First-principles data

- In3Ir2Ti3 [P-62m, No. 189], Nb at the Ti position, on 1 of 9 sublattice sites: HSE06 hybrid DFT substitution energy 0.96 eV
- AgIn [P6/mmm], neutral Ag-on-In antisite (site 1 of 2), 36-atom cell: r2SCAN meta-GGA mean outward shift of the defect site's first shell of neighbours -0.017 Å, largest shift of a host atom 0.024 Å
- rhenium ditelluride [P-1, No. 2], isolated sheet, number of layers: 2: rVV10 cleavage energy 0.44 J/m2
- InGaB4As6 [Cm]: SCAN+rVV10 (remark: doubtful: it includes the strain energy of another functional's geometry) energy of mixing from GaB2As3 and InB2As3 in the Imm2 structure 10.61 meV/atom
- Cu3Se2Tl (100) surface [C2/m, No. 12], 13.8 Å slab: HSE06 hybrid DFT calculated band gap 0.95 eV
- AuFe2Pd6 (001) surface [Fmmm, No. 69], 11.7 Å slab: HSE06 hybrid DFT (remark: doubtful: the cells may be in different spin or electronic states, so their differences needn't come from the stated change) net moment 0.96 μB/atom
- AuFePd2 (110) surface [P4/mmm, No. 123], 3.9 Å slab: EAM (force field) surface energy 1.52 J/m2
- Ge2NiSr [R-3m, No. 166], neutral Ge-site vacancy, 32-atom host supercell, chemical potentials taken from the elemental phases: r2SCAN+rVV10 defect formation energy 1.60 eV
- NiPd3 (100) surface [I4/mmm, No. 139], 7.6 Å slab: r2SCAN meta-GGA density of states within about 0.2 eV of the Fermi level 1.029 states/eV per atom, spin polarisation near the Fermi level -63.07 %, largest spin moment on one atom 1.262 μB
- Cu2Mg (10-10) surface [P6_3/mmc, No. 194], 4.3 Å slab: HSE06 hybrid DFT (remark: doubtful) density of states within about 0.2 eV of the Fermi level 0.299 states/eV per atom
- Co2GaNb [Fm-3m, No. 225]: CHGNet 0.3.0 (machine-learned potential) volume 13.2 Å³/atom; vs expt.: volume = 13.17 Å³/atom (diffraction)
- FeCo4Ni [P3m1], (11-20) surface, 7.4 Å film: DFT (PBEsol) spin polarisation near the Fermi level -70.08 %, largest spin moment on one atom 2.889 μB
- Cl2CrF4La [I4/mmm, No. 139]: r2SCAN+rVV10 largest spin moment on one atom 2.531 μB
- O6Ru2Sr (10-11) surface [P6_3/mcm, No. 193], 4.1 Å slab: WC electron affinity 5.24 eV
- Ir3Zn (11-20) surface [P-6m2, No. 187], 6.8 Å slab: DFT (PBEsol) density of states within about 0.2 eV of the Fermi level 1.372 states/eV per atom
- HfSeTe7Zr3 [Pm, No. 6], neutral Te-site vacancy (site 2 of 7), 24-atom supercell: r2SCAN+D3(BJ) mean outward shift of the defect site's first shell of neighbours 0.344 Å, largest shift of a host atom 0.479 Å